Calculated properties

[PET-OMAD-S (machine-learned potential)] Na4MgAg [I422] (remark: without LO-TO splitting): highest phonon wavenumber at q = 0 (without LO–TO splitting) = 224 cm^-1
[PET-MAD-S 1.6 (machine-learned potential)] Li-Ca-Zn-Cd compound Li2Ca4ZnCd [R-3m], +1.5% biaxial strain in the (0001) plane: strain-induced change in total energy = 2.275 meV atom⁻¹, average in-plane normal stress (+ tensile, − compressive) = 0.859 GPa
[PET-OMAD-S (machine-learned potential)] Ge3Si3N8 [R3], -1.5% uniaxial strain along [0001]: volume per atom = 10.3 Å³ per atom
[DFT (LDA)] PtHfSe2Te2, sheet, -0.75% biaxial strain in its plane: mean NN distance = 2.580 angstrom, geometric thickness (center to center of the outermost atoms) = 3.474 angstrom, min. Te–1NN distance = 2.638 angstrom, longest center-to-vertex distance in the Te coordination polyhedron = 2.907 angstrom
[PBE+D3(BJ)] Bi6TeSe5 [P3m1], -1% biaxial strain in the (0001) plane: lattice parameter a = 4.210 angstrom, lattice parameter c = 23.13 angstrom, mass density = 8.307 g/cm³, mean NN distance = 2.958 angstrom, min. Te–1NN distance = 3.044 angstrom, longest center-to-vertex distance in the Te coordination polyhedron = 3.044 angstrom
[r2SCAN+D3(BJ)] wurtzite aluminum nitride, -1.6% biaxial strain in the (10-10) plane: softest optical mode frequency at q = 0 (negative if unstable) = 249.2 cm^-1, mean electronic dielectric constant ε∞ = 4.156; vs experiment: unstrained AlN (P63mc): electronic permittivity = 4.6
[PET-OMat-S (machine-learned potential)] manganese cobalt phosphide (MnCoP) [Pnma]: volume per atom = 11.3 Å³ per atom; vs experiment: volume = 11.64 Å³/atom (diffraction)
[DFT-PBE] VSnS4, sheet, -2% uniaxial strain in its plane, at right angles to a shortest lattice vector: work function φ = 5.89 eV